Task: estimate the DFT (PBEsol) result for Ti3NiSi4 (Pm) (biaxially strained by +1.5% in the (001) plane).
Answer: volume 13.8 Å³/atom

As measured, Sc3InB (Pm-3m) at ambient pressure has a volume of 18.96 Å³/atom (diffraction).
Q: What does DFT-LDA give for perovskite-type Sc3InB (at 3 GPa)?
A: The volume is 18.7 Å³/atom.